We ran PBEsol on GaRh2V [#123] and found that its volume per atom is 13 Å3/atom.
We ran PBEsol on a (001)-oriented Au2Mg8Pd surface [#71] (12.5 Å thick) and found that its electronic density of states near the Fermi level (within about 0.2 eV) is 0.385 states/eV per atom.
When C6Cs2FeMgN6 [#225] is calculated with DD-PBE0, the calculated width of the largest electronic gap close to EF is 7.540 eV and the calculated ε(lowest unoccupied) − ε(highest occupied) is 7.540 eV.
When a neutral Cu-on-Ni antisite in Ni2Cu13 [P-1] (30-atom cell) is calculated with r2SCAN, the electronic density of states near the Fermi level (within about 0.4 eV) is 0.363 states/eV per atom.
When Ge at the Al position (4-fold site) in dicalcium aluminate [#69] (substitution level 1/8) is calculated with RS-DDH (remark: doubtful), the calculated width of the largest electronic gap close to EF is 2.765 eV.
We ran r2SCAN on a neutral Hg antisite on the Ti site in CdHg2Ti [#123] (32-atom simulation cell) and found that its electronic density of states near the Fermi level (within about 0.4 eV) is 0.545 states/eV per atom, its spin polarization ratio near the Fermi energy is -0.16 % and its maximum site-projected spin moment is 1.497 Bohr magnetons.
We ran HSE06 on a (010)-oriented strontium orthogermanate surface [#70] (10.4 Å thick) and found that its calculated lowest direct band-gap energy E_dir is 4.195 eV.
When a (11-20)-oriented CuF6LiNa surface [#149] (5.0 Å thick) is calculated with LDA, the net magnetic moment μ is 0.0 μ_B/atom.
When a neutral W vacancy defect in MoTe8TiW2 [#1] (24-atom simulation cell) is calculated with r2SCAN+rVV10, the electronic density of states near the Fermi level (within about 0.4 eV) is 0.637 states/eV per atom.
When C2Ge5PSi6Sn2 [#8] (middle dopant pair) is calculated with r2SCAN, the unit-cell edge length a is 22.34 angstrom, the b is 7.677 angstrom, the lattice parameter c is 7.710 angstrom and the shortest P···P pair distance d_min is 5.009 angstrom.
When Ni at the Ga position in GaSiSr [#187] (substitution level 1/8) is calculated with r2SCAN, the unit-cell edge length a is 4.170 angstrom, the lattice parameter c is 4.729 angstrom, the average bond length at the dopant site (3 nearest neighbors) is 2.254 angstrom and the relative variation of the volume per atom is -0.516 %.
We ran HSE06 on a (010)-oriented BaO5RhSr2 surface [#71] (5.9 Å thick) and found that its net magnetic moment μ is 0.1 μ_B/atom.
We ran EAM (force field) on Al2NiPt2Ti [#6] and found that its volume per atom is 15 Å3/atom.
When the neutral H interstitial in Cu5Pt5Y2 [#47] (24 atoms per supercell, pure elements as reference) is calculated with SevenNet-0 (machine-learned potential), the ΔEf is -0.1 eV.
When a neutral Zr antisite on the Hf site in HfS4Se2Zr2 [#164] (63 atoms per supercell, pure elements as reference) is calculated with r2SCAN+D3(BJ), the ΔEf is 0.0 eV.
We ran PBEsol+SOC on Pt at the Ag position in monoclinic silver carbonate (substitution level 1/12) and found that its total spin magnetic moment of the cell is 0.961 Bohr magnetons, its maximum site-projected spin moment is 0.279 Bohr magnetons and its maximum absolute local orbital moment is 0.115 Bohr magnetons.
When Ti2V3Al [Amm2] is calculated with PBEsol, the bulk modulus is 145 GPa.
When AuInPd [#166] is calculated with LDA, the electronic density of states near the Fermi level (within about 0.2 eV) is 0.425 states/eV per atom.
When GaInS2 [#186] is calculated with r2SCAN+D4, the ΔEf is -0.7 eV per atom.
We ran PBEsol on a neutral Mn antisite on the Ag site in AgAl2Mn [#123] (32-atom simulation cell) and found that its electronic density of states near the Fermi level (within about 0.4 eV) is 0.499 states/eV per atom, its spin polarization ratio near the Fermi energy is -33.51 %, its total spin magnetic moment of the cell is 17.94 Bohr magnetons and its maximum site-projected spin moment is 2.461 Bohr magnetons.
We ran PET-MAD-S 1.6 (machine-learned potential) on Al8Ti [#139] and found that its ΔEf is -0.1 eV per atom.
When Ag2GeHgSe2Te2 [#42] is calculated with PBEsol, the ΔEf is -0.1 eV per atom.
When CaAu7 [Fm-3m] is calculated with r2SCAN, the electronic density of states near the Fermi level (within about 0.4 eV) is 0.325 states/eV per atom.
When a two-dimensional (2D) nanosheet of manganese disulfide [#164] (1-layer slab) is calculated with HSE06 (remark: doubtful), the calculated E_gap is 0.6 eV. In experiments on bulk MnS2 (Pa-3), the band gap is 2.0 eV (approximate value quoted from Zhou et al.).